Calculated properties

* RuNbO4 (space group I-4m2, tetragonal): r²SCAN cell volume per atom 12.3 Å³ per atom
* ZrSiS (space group P4/nmm, tetragonal): AM05 cell volume per atom 16.6 Å³ per atom; vs experiment: volume = 16.95 Å³/atom (diffraction)
* rhombohedral YOF, started as R-3m: r²SCAN cell volume per atom 13.1 Å³ per atom; vs experiment: volume = 13.10 Å³/atom (diffraction)
* Ti4CN3 (space group Pmmm, orthorhombic), at 9 GPa: MACE-MPA-0 (machine-learned potential) cell volume per atom 9.4 Å³ per atom
* anatase-type ZrO2 (space group I41/amd, tetragonal): r²SCAN cell volume per atom 14.4 Å³ per atom; vs experiment: ZrO2 (P21/c): volume = 11.73 Å³/atom (298 K, diffraction)
* Ge9Si5 (space group R3m, rhombohedral): GFN1-xTB (tight binding) cell volume per atom 23.5 Å³ per atom
* PtGe (space group P63mc, hexagonal): vdW-DF-cx cell volume per atom 17.0 Å³ per atom; vs experiment: PtGe (Pnma): volume = 16.08 Å³/atom (diffraction)
* PtCoOSe (space group R3m, rhombohedral), +2.25% uniaxial strain along [1-100]: MACE-MPA-0 (machine-learned potential) (remark: doubtful: it relaxed to a cell whose proportions differ from the given one's by over 8%) cell volume per atom 14.8 Å³ per atom
* Y4Fe9Ge2Si3 (space group R-3m, rhombohedral): PBE cell volume per atom 15.1 Å³ per atom
* PbCdTe2 (space group R-3m), +1% biaxial strain in the (0001) plane: PBE cell volume per atom 32.0 Å³ per atom
* KNaGeF6 (space group F-43m, cubic): SCAN cell volume per atom 14.5 Å³ per atom
* Ag2Co2AlGaO6 (space group Pmm2, orthorhombic), +2.4% biaxial strain in the (001) plane: PBE (remark: not the ground state) cell volume per atom 12.0 Å³ per atom
* Nb4Zn3Al6Si3 (space group Pmm2, orthorhombic): PBEsol cell volume per atom 15.0 Å³ per atom
* Pt2SSe3 (space group P21/m, monoclinic): LDA cell volume per atom 19.1 Å³ per atom
* FeCo2Cu (space group P4/mmm, tetragonal): PET-OMat-S (machine-learned potential) cell volume per atom 11.3 Å³ per atom
* delafossite CuAlO2 (space group R-3m, rhombohedral): PBE cell volume per atom 10.2 Å³ per atom; vs experiment: volume = 10.04 Å³/atom (diffraction)